Computed values

When Rb4P2Se9 (space group No. 15) is calculated with HSE06, the computed direct band gap is 2.38 eV. We ran HSE06 on sodalite-type tetracalcium trialuminate and found that its computed direct band gap is 5.62 eV. We ran r2SCAN+U on Li3Ti2V3O10 (space group No. 2) and found that its computed direct band gap is 1.45 eV. When Cu2TiSe3 (space group C2/m) is calculated with HSE06, the computed direct band gap is 1.19 eV, the mass per unit volume is 5.79 g/cm³ and the E_compound − E_competing phases is 22 meV per atom. When Sr3Ga3SbSi2O14 (space group No. 150) is calculated with HSE06, the computed direct band gap is 5.65 eV, the mass per unit volume is 4.78 g/cm³ and the E_compound − E_competing phases is -30 meV per atom. We ran HSE06 on BaMn2Sb2 (space group I4/mmm) and found that its computed direct band gap is 1.16 eV. As measured, BaMn2Sb2 (I4/mmm) has a band gap of 0.41 eV (tetragonal ThCr2Si2-type, four-probe electrical resistivity). We ran r2SCAN0 on Ba3Y2O6 (space group No. 139) and found that its computed direct band gap is 4.91 eV, its mass per unit volume is 5.61 g/cm³ and its E_compound − E_competing phases is 55 meV per atom. We ran r2SCANh on CaLaFeMoO6 (space group No. 7) and found that its computed direct band gap is 0.89 eV, its mass per unit volume is 5.90 g/cm³ and its E_compound − E_competing phases is 22 meV per atom. We ran HSE06 on Mg2TaN3 (space group No. 36) and found that its computed direct band gap is 4.33 eV and its computed E_g^SOC is 4.14 eV. We ran HSE06 on sodium triniobate (space group No. 14) and found that its computed direct band gap is 4.63 eV. We ran HSE06 on In2AlAs3 (space group No. 119) and found that its computed direct band gap is 1.13 eV. We ran HSE06 on BaAu2GeSe4 (space group No. 23) and found that its computed direct band gap is 1.48 eV, its computed E_g^SOC is 1.45 eV, its mass per unit volume is 6.63 g/cm³ and its E_compound − E_competing phases is -23 meV per atom. When ilmenite-type zinc metagermanate is calculated with r2SCANh, the computed direct band gap is 4.45 eV, the mass per unit volume is 6.33 g/cm³ and the E_compound − E_competing phases is 17 meV per atom. When AgCuHgSiS4 (space group No. 82) is calculated with HSE06, the computed direct band gap is 1.46 eV. We ran HSE06 on Rb2Pb4O7 (space group P-1) and found that its computed direct band gap is 2.12 eV, its mass per unit volume is 7.34 g/cm³ and its E_compound − E_competing phases is -11 meV per atom. We ran HSE06 on chalcopyrite BeSnP2 and found that its computed direct band gap is 1.76 eV.